Computed values

MgHfZnGa (Pmmm) was studied in HISS, where its average volume per atom equals 17.4 Å^3/atom.
Within HISS, Al2Sn2Se3S (Fmm2) is found to have a theoretical Eg of 0.00 eV.
Na2HfO3 (C2/c) was studied in AM05+U, where its direction-averaged optical dielectric constant equals 2.937 and its long-wavelength refractive index n∞ averaged over polarisation directions equals 1.714.
Within PBEsol, AgInAt4 (I-4) (under biaxial strain of +1.6% in the (001) plane, other dimensions fixed) (remark: without LO-TO splitting) is found to have a highest optical phonon frequency at Γ of 150 1/cm.
Within r²SCAN, Rb2Po (I4/mmm) is found to have a total (electronic + ionic) dielectric constant of 5.7.
CuBS2 (I-42d) (+3% biaxial strain in the (110) plane) was studied in evGW0@r²SCAN, where its theoretical Eg equals 2.59 eV. In experiments on CuBS2 (I-42d), the optical gap is 3.61 eV (at an unstated temperature, by diffuse reflectance, on a powder).
Sr2Ca2IBr7 (Cm) was studied in PET-OMat-S+D3(BJ) (machine-learned potential) (remark: without LO-TO splitting), where its highest optical phonon frequency at Γ equals 211 1/cm.
Within r²SCAN, HgSiF6 (R-3) is found to have an electron band mass of 0.68 m₀.
Within HSE06, MoW2H3 (Cmcm) is found to have a compression modulus of 315 GPa.
MgZrAuAg (F-43m) was studied in PET-OMAD-S (machine-learned potential), where its formation energy equals -0.41 eV per atom.
CoNi3 (R-3m) was studied in HISS, where its theoretical Eg equals 0.00 eV.
La2SnN (R-3m) (lattice parameters set to Y2SnN values) was studied in PBEsol, where its density of states within about 0.2 eV of the Fermi energy equals 0.647 states/eV per atom, its mean carrier speed at the Fermi energy equals 4.082 10⁵ m/s, its Drude plasma energy ħω_p averaged over directions equals 4.173 eV, its unscreened plasma energy in the basal plane equals 4.553 eV, its direction-averaged ρλ equals 13.04 10⁻¹⁶ Ω m² and its bulk resistivity × MFP, basal plane equals 11.46 10⁻¹⁶ Ω m².
TiRu2RhAl2 (Cmmm) was studied in PBEsol, where its density of states within about 0.2 eV of the Fermi energy equals 0.415 states/eV per atom, its Hill shear modulus equals 112.6 GPa, its modulus of elasticity (Hill average) equals 289.0 GPa, its Poisson's ratio (Voigt–Reuss–Hill average) equals 0.283, its aggregate compressional wave velocity VP equals 6.682 km/s and its shear sound speed (polycrystalline) equals 3.674 km/s.
Within r²SCAN, Cu3AsS4 (Pmn21) (under biaxial strain of +1% in the (100) plane, other dimensions fixed) is found to have a strain energy Es of 2.169 meV per atom and a mean biaxial stress (tension positive) of 1.872 GPa.
ScIn2AlN4 (Cmmm) (uniaxial [001] strain of -3%) was studied in r²SCAN, where its average volume per atom equals 11.2 Å^3/atom.
Within PBEsol+SOC, Rb2PbCl6 (Fm-3m) is found to have an average volume per atom of 29.5 Å^3/atom. In the lab, it shows a volume of 29.63 Å³/atom (diffraction).
ZrTi3Ge2 (I4mm) was studied in LDA, where its density of states within about 0.2 eV of the Fermi energy equals 0.875 states/eV per atom.
GaAlN2 (P3m1) (under biaxial strain of -2.4% in the (10-10) plane) was studied in HSE06, where its theoretical minimum direct band gap equals 4.412 eV.
Within PBEsol, ZrTa2C2 (Immm) is found to have a density of states within about 0.2 eV of the Fermi energy of 0.317 states/eV per atom, a Drude plasma energy ħω_p averaged over directions of 4.357 eV and a direction-averaged ρλ of 15.55 10⁻¹⁶ Ω m².
Ba5Te3SSe (Cm) (+1.8% shear strain between [001] and [010]) was studied in PET-OMAD-S (machine-learned potential) (remark: without LO-TO splitting), where its highest optical phonon frequency at Γ equals 166 1/cm.
antiperovskite Cu3ZnN was studied in PBEsol (remark: without LO-TO splitting), where its highest optical phonon frequency at Γ equals 555 1/cm.
Within PET-OMat-S (machine-learned potential), GaAlB2N4 (Pm) is found to have an average volume per atom of 8.4 Å^3/atom.
ZrHfS3Te (P3m1) was studied in OFR2, where its density of states within about 0.2 eV of the Fermi energy equals 0.238 states/eV per atom.
Within r²SCAN, Mo5RuCuAl (Pmm2) is found to have a λep of 0.520 and an electron mean free path (EMFP) at room temperature of 3.930 nm.
YSn (Cmcm) was studied in SevenNet-l3i5 (machine-learned potential), where its softest optical mode frequency at q = 0 (negative if unstable) equals 37.69 1/cm.
VCu3 (Pm-3m) (on the lattice of VIr3) was studied in WC, where its magnetic moment equals 0.78 μB/atom.
HfTaAlC (P-6m2) (lattice parameters set to TiTaAlC values) was studied in PBEsol, where its electrical resistivity at 300 K equals 21.1 μΩ-cm.
Within HSEsol, α-PbO2-type GeO2 (under biaxial strain of +1.5% in the (001) plane, other dimensions fixed) is found to have a theoretical minimum direct band gap of 3.506 eV. Measurements on unstrained GeO2 (rutile, P42/mnm) find a band gap of 4.68 eV (10 K, optical absorption).
Within PBEsol, MgCdS2 (P1) is found to have a total (electronic + ionic) dielectric constant of 9.4.
Within PET-OMAD-S+D3(BJ) (machine-learned potential), Ba3SrC8 (C2) (applied [100]–[010] shear of +5.4%) is found to have a strain energy Es of 6.074 meV per atom and a shear stress component of 1.586 GPa.
Ti2ZnSn (I4/mmm) was studied in HSE06, where its average volume per atom equals 17.0 Å^3/atom.
Within MACE-MPA-0 (machine-learned potential), PbHg2ZnTe4 (Pmm2) is found to have an average volume per atom of 38.0 Å^3/atom.